{"formula": "anatase-type SnO2", "sg": "I41/amd", "case": "(001) surface, 15.6 Å film", "xc": "PBEsol", "remark": "doubtful: the k-mesh, or the interpolation on it, may be too coarse", "E_vac − E_F [eV]": 6.10, "measured": "SnO2 (P42/mnm): work function 4.9 eV"}
{"formula": "Li3AgPCl(11-20) surface", "sg": "R3m", "case": "film thickness 10.6 Å", "xc": "PET-OMat-S (machine-learned potential)", "specific surface energy [J m-2]": 0.27}
{"formula": "Mo2S3Se", "sg": "Pm", "xc": "rev-vdW-DF2", "remark": "doubtful", "effective mass of electrons [m₀]": 0.64}
{"formula": "VSn2S6", "sg": "C2/m", "case": "two-dimensional crystal, 1-layer slab", "xc": "PBE+D3(BJ)", "E_vac − E_F [eV]": 6.00}
{"formula": "Ga2AlP2As", "sg": "Imm2", "xc": "RPBE", "theoretical E_gap [eV]": 1.62}
{"formula": "In (indium)", "sg": "R-3m", "case": "neutral H interstitial defect (H_i), 27-atom supercell", "xc": "vdW-DF-cx", "average DOS within approximately ±0.4 eV of the Fermi level [states/eV per atom]": 0.449}
{"formula": "TaNbP4(010) surface", "sg": "Cm", "case": "film thickness 4.9 Å", "xc": "PET-OMat-S (machine-learned potential)", "specific surface energy [J m-2]": 1.72}
{"formula": "Ti2CN", "sg": "P4/mmm", "case": "Si dopant on a C site (Si_C), site fraction 1/8", "xc": "PBEsol", "energy of substitution [eV]": 4.04}
{"formula": "Nb3Au2", "case": "film with its surfaces parallel to the (001) planes, slab thickness of about 8 Å", "xc": "PBEsol", "average DOS within approximately ±0.2 eV of the Fermi level [states/eV per atom]": 1.096}
{"formula": "NbSe2 (niobium diselenide)", "sg": "P6_3/mmc", "case": "two-dimensional crystal, 1-layer slab", "xc": "PET-OMat-S (machine-learned potential)", "remark": "doubtful: it includes the strain energy of another functional's geometry", "formation enthalpy [eV/atom]": -0.84}
{"formula": "bcc potassium", "xc": "PET-MAD-S 1.6 (machine-learned potential)", "mean atomic volume [A^3/atom]": 75.4, "measured": "volume 75.62 Å³/atom (diffraction)"}
{"formula": "Ge2SbGaTe4Se", "sg": "P3m1", "case": "Si dopant on a Sb site (Si_Sb), site fraction 1/4", "xc": "rVV10", "lattice parameter a [Å]": 4.196, "c lattice constant [Å]": 16.85, "doped-site bond distance d_avg, averaged over the 6 nearest neighbours [Å]": 3.020, "volume change per atom [%]": -1.119}
{"formula": "Al4Hf2C5", "sg": "C2/m", "case": "Ta substituting for Hf, 1 in 6", "xc": "PBEsol", "average DOS within approximately ±0.4 eV of the Fermi level [states/eV per atom]": 0.140}
{"formula": "LaCeB4C4", "sg": "P4/m", "xc": "SevenNet-0 (machine-learned potential)", "transverse sound velocity v_t of the polycrystalline aggregate [km s⁻¹]": 3.660, "elastic-constant Debye temperature T_D [K]": 542.1}
{"formula": "GaAl2As3", "sg": "Imm2", "case": "(010) surface, 6.1 Å film", "xc": "HSE06@PBE", "theoretical minimum direct band gap [eV]": 1.406}
{"formula": "Bi2Te3", "sg": "R-3m", "case": "sheet, 2 layers", "xc": "r2SCAN+D4", "cleaving energy [J m-2]": 0.25}
{"formula": "WMoN2", "sg": "P3m1", "case": "S dopant on a N site (S_N) (site 3 of 4), site fraction 1/16", "xc": "PBEsol", "average DOS within approximately ±0.4 eV of the Fermi level [states/eV per atom]": 0.423}
{"formula": "HfTiSi4", "sg": "Amm2", "xc": "PET-MAD-S 1.6 (machine-learned potential)", "lowest optical phonon frequency at Γ (imaginary shown as negative) [cm-1]": 149.2}
{"formula": "Al2AsP", "sg": "P3m1", "case": "neutral native Al interstitial (Al_i), 48-atom supercell", "xc": "LDA", "maximum host-atom displacement Δr_max [Å]": 0.263}
{"formula": "SrAlSi(11-20) surface", "sg": "P-6m2", "case": "film thickness 6.4 Å", "xc": "PBEsol", "remark": "doubtful", "average DOS within approximately ±0.2 eV of the Fermi level [states/eV per atom]": 0.401}
{"formula": "ZnZr2PdIn", "sg": "Cmmm", "xc": "PBE", "formation enthalpy [eV/atom]": -0.46}
{"formula": "TaNbV4N6", "sg": "Amm2", "xc": "r²SCAN", "average distance between V and its 6 nearest neighbours [Å]": 2.101}
{"formula": "WMoB4(11-20) surface", "sg": "R3m", "case": "film thickness 9.0 Å", "xc": "PBE", "average DOS within approximately ±0.2 eV of the Fermi level [states/eV per atom]": 0.409}
{"formula": "SrFe2As2 (Sr-122)", "sg": "I4/mmm", "case": "(101) surface, film thickness 11.3 Å", "xc": "r²SCAN", "remark": "doubtful", "average DOS within approximately ±0.2 eV of the Fermi level [states/eV per atom]": 0.924}